Co2Pt (space group Cmcm)
functional: HSE06
theoretical band gap: 0.00 eV

AsB<sub>2</sub>P (space group P3m1, trigonal), +2.4% biaxial strain in (0001), no Poisson relaxation
functional: GW (G₀W₀@PBE)
theoretical band gap: 1.59 eV

Mg<sub>3</sub>Se<sub>4</sub>Te<sub>2</sub>Zn<sub>3</sub> (space group P3m1, trigonal), at the lattice parameters of Mg<sub>3</sub>Cd<sub>3</sub>Se<sub>4</sub>Te<sub>2</sub>
functional: r2SCANh
theoretical band gap: 1.59 eV

GeSi<sub>3</sub> (space group P-4m2, tetragonal)
functional: r2SCAN+SOC
theoretical band gap: 0.52 eV

BaPb<sub>2</sub> (space group Pnma, orthorhombic)
functional: N12
theoretical band gap: 0.00 eV

MnRh2In (space group P4/mmm), +2% biaxial strain in the (001) plane, other dimensions held
functional: rMS-RPBEl
theoretical band gap: 0.00 eV

HgIn<sub>2</sub>Te<sub>2</sub> (space group P2<sub>1</sub>/m, monoclinic)
functional: LDA
theoretical band gap: 0.00 eV

AsIn<sub>2</sub>P (space group Pm, monoclinic), under biaxial strain of +1.6% in the (001) plane
functional: HSE06
theoretical band gap: 0.68 eV

Al<sub>7</sub>Ti<sub>2</sub> (space group Fmmm, orthorhombic)
functional: PBEsol
theoretical band gap: 0.00 eV

Hf<sub>2</sub>Te (space group C2/m, monoclinic), under biaxial strain of +2% in the (001) plane
functional: HSE06
theoretical band gap: 0.00 eV

thallium nitrite (space group P3<sub>1</sub>21, trigonal), under biaxial strain of +2.4% in the (0001) plane
functional: RS-DDH
theoretical band gap: 4.02 eV

S<sub>5</sub>Sn<sub>3</sub>Te<sub>3</sub>Ti (space group P3m1, trigonal)
functional: rev-vdW-DF2
theoretical band gap: 0.00 eV

Ge<sub>3</sub>N<sub>8</sub>Si<sub>3</sub> (space group C2, monoclinic), at the lattice parameters of Sn<sub>3</sub>Si<sub>3</sub>N<sub>8</sub>
functional: revPBE0
theoretical band gap: 3.55 eV

Pb<sub>2</sub>Si<sub>5</sub>Sn<sub>7</sub> (space group R3m, rhombohedral)
functional: LDA
theoretical band gap: 0.00 eV

RhSSb (space group Pmn2<sub>1</sub>, orthorhombic), -1.5% uniaxial strain parallel to [100]
functional: HSE06
remark: doubtful
theoretical band gap: 0.50 eV

CuLiMgSSnTe<sub>3</sub> (space group P1, triclinic)
functional: GW (G₀W₀@r2SCAN)
theoretical band gap: 1.32 eV

Ta2MoSe4Te2 (space group P3m1), +1.5% biaxial strain in the (0001) plane
functional: HSE06
theoretical band gap: 0.00 eV

nitrogen (space group P-1, triclinic), P = 1 GPa
functional: B3PW91
theoretical band gap: 8.76 eV
expt.: N2 (Pa-3): optical gap = 8.5 eV (film, 6 K, VUV absorption)

Ba<sub>2</sub>MnO<sub>3</sub> (space group P-3m1, trigonal), P = 8 GPa
functional: HSE06
remark: doubtful: two programs disagree under PBEsol
theoretical band gap: 2.29 eV

carbon diselenide (space group Pa-3, cubic), P = 6 GPa
functional: LDA
theoretical band gap: 1.72 eV

Cu<sub>4</sub>NiSn (space group C2, monoclinic), at the lattice parameters of Cu<sub>4</sub>AuSn
functional: HSE06
theoretical band gap: 0.00 eV

Fe<sub>6</sub>GeO<sub>8</sub> (space group Fm-3m, cubic), P = 6 GPa
functional: HSEsol
theoretical band gap: 2.48 eV

AlO<sub>6</sub>RuSr<sub>2</sub> (space group Fm-3m, cubic), under biaxial strain of +1% in the (001) plane
functional: HSE06
remark: not the ground state
theoretical band gap: 1.80 eV

ScSb (space group Pm-3m)
functional: HSE06
theoretical band gap: 0.00 eV